Calculated properties

r²SCAN gives a (11-20)-oriented surface of Ga2AlBAs4 in P3m1 (5.8 Å thin film) an electron affinity of 4.87 eV. SevenNet-0 (machine-learned potential) gives K2La2Zr3SnO12 in I4mm a volume of 14.4 Å³ per atom. PBE+D3 gives a (110)-oriented surface of rock-salt indium nitride (6.6 Å thin film) a work function of 4.22 eV. GGA-PBEsol predicts that Sb_Si (site 1 of 2) in GeSi3O8 in Cmmm (1 in every 6 substituted) has a lattice constant a of 6.206 Å, a lattice constant b of 6.129 Å, a lattice constant c of 5.643 Å, a mean distance from the doped site to its 6 nearest neighbours of 2.041 Å and a change in volume per atom of 8.573 %. GGA-PBE predicts that a (10-10)-oriented surface of TaNb2N3 in P-62m (8.9 Å thin film) has a work function of 3.98 eV. GGA-PBEsol gives TaNbS2Se2 in Cm a density of states within about 0.2 eV of the Fermi level of 0.678 states/eV per atom. DFT-LDA predicts that In4Te2SeS in Pm (remark: doubtful: the gap is so narrow that the bands may be inverted) has a mean electron effective mass of 0.06 electron masses. r2SCAN+D3(BJ) gives a 2D slab of HfSSe in Cm (2 layers thick) (remark: doubtful) an ionization potential of 6.07 eV. PET-OMat-S (machine-learned potential) gives Ga substituting for Co (4-fold site) in Co3S4 in I41/amd (1 in 12) a substitution energy of -0.14 eV. rev-vdW-DF2 gives a (110)-oriented surface of Li2AgGe in Fm-3m (8.7 Å thin film) a work function of 3.61 eV. AM05 gives HfTiN2 in C2/m a density of states within about 0.4 eV of the Fermi level of 0.378 states/eV per atom. GGA-PBEsol gives a neutral Zn-on-Te antisite (site 5 of 6) in MgZn2Te3 in P3m1 (36-atom cell) (remark: doubtful: the moment doesn't fit the electron count, so bands are partly filled on this k-mesh) a net spin moment of the cell of 0.667 μB and a largest spin moment on one atom of 0.074 μB. HSE06@PBE gives a 2D slab of lead selenide in Cmcm (1 layer thick) an ionization potential of 4.76 eV. PBE+D3(BJ) gives a 2D slab of rhombohedral antimony selenide in R-3m (3 layers thick) a cleavage energy of 0.42 J/m². r²SCAN gives Cr3Ga in Pm-3n a density of states within about 0.4 eV of the Fermi level of 0.632 states/eV per atom. HSE06@PBE predicts that a 2D slab of Hf2ZrSe6 in C2/m (2 layers thick) has an electron affinity of 4.74 eV. PBE+D3(BJ) predicts that rubidium germanium chloride in P21/m (remark: doubtful: it includes the strain energy of another functional's geometry) has a formation energy of -1.54 eV per atom. PBE+D3(BJ) predicts that a sheet of Al2SeS in P3m1 (1 layer) has an ionization potential of 6.05 eV. r2SCAN+D3(BJ)-ATM gives a (100)-oriented surface of CsCNS in Pnma (12.3 Å thin film) an ionization potential of 5.78 eV. GGA-PBEsol predicts that the (010) surface of HfTiSi2 in Pmc21 (10.2 Å film) has a surface energy of 2.62 J/m². GGA-PBEsol predicts that the (110) surface of L10 CoPt in P4/mmm (9.4 Å film) has a work function of 5.22 eV. GGA-PBE predicts that a (010)-oriented surface of SnGeSi4 in Imm2 (d_slab = 4.0 Å, hydrogen termination) has a surface energy relative to the bulk and H2 molecules of 0.189 J/m². PET-OMat-S (machine-learned potential) gives a (101)-oriented surface of AlIn in P4/mmm (12.9 Å thin film) a surface energy of 0.27 J/m². PBE+D3(BJ) gives a sheet of BiSbTe3 an electron affinity of 4.22 eV. PBE+D3(BJ) predicts that a 2D slab of tin disulfide has an ionization potential of 6.81 eV. r²SCAN gives W4Se7Te in P3m1 a computed widest gap near the Fermi level of 0.876 eV and a computed gap between filled and empty levels of 0.876 eV. GGA-PBEsol gives the (001) surface of TiAl in C2/m (13.0 Å film) a computed band gap of 0.00 eV. In the lab, bulk TiAl (P4/mmm) shows a band gap of 0 eV (metallic, no gap). PET-OMAD-S (machine-learned potential) predicts that C_N (next to 1 In and 5 Sc) in Sc5InN6 in C2/m (1 in every 12 substituted) has a substitution energy of 3.68 eV. SevenNet-0+D3(BJ) (machine-learned potential) predicts that CaGaGeH in P3m1 has a volume of 17.0 Å³ per atom. As measured, it has a volume of 17.90 Å³/atom (diffraction). GGA-PBE gives v_Fe^0 in spinel iron chromium sulfide (supercell size: 28 atoms) a mean outward shift of the defect site's first shell of neighbours of 0.025 Å and a largest shift of a host atom of 0.059 Å. optB86b-vdW predicts that Pt4Ni4Ge3Si5 in Pm has a density of states within about 0.4 eV of the Fermi level of 0.289 states/eV per atom. r²SCAN predicts that Ta3CN2 in Amm2 has a computed band gap of 0.00 eV.